DFT results

Compound & Space group & Case & experiment & Functional & Result \\
\hline
V2TiWS8 & Pmm2 & - & - & rVV10 & formation energy -1.02 eV/atom \\
L12 Ir$_3$Ti & Pm$\bar{3}$m, No. 221 & - & - & r2SCAN meta-GGA & formation energy -0.78 eV/atom \\
Al$_4$Co & I4/mmm, No. 139 & +2.25% shear strain between [110] and [001] & - & DFT (PBEsol) & density of states within about 0.2 eV of the Fermi level 0.432 states/eV per atom; Drude plasma energy (mean over directions) 6.569 eV; resistivity times mean free path, ρλ (mean over directions) 9.287 10⁻¹⁶ Ω m²; energy relative to the unstrained cell 1.201 meV/atom; shear stress 1.179 GPa \\
NaCl-type BrNa & - & at 6 GPa & BrNa (Fm-3m) at ambient pressure: volume 26.65 Å³/atom (305 K, diffraction) & r2SCAN meta-GGA & volume 21.9 Å³/atom \\
Cd$_3$P$_8$Zn & P1, No. 1 & - & - & DFT (PBEsol) & formation energy -0.14 eV/atom \\
AuSiSr & P6$_3$/mmc, No. 194 & - & - & HSE12 & density of states within about 0.2 eV of the Fermi level 0.543 states/eV per atom \\
Al$_3$Co$_4$Ge & P4/mmm, No. 123 & -3% biaxial strain in the (001) plane & - & MACE-MPA-0 (machine-learned potential) & volume 11.4 Å³/atom \\
Cu2AlInSe4 & I-4 & - & - & r2SCAN meta-GGA & volume 23.1 Å³/atom \\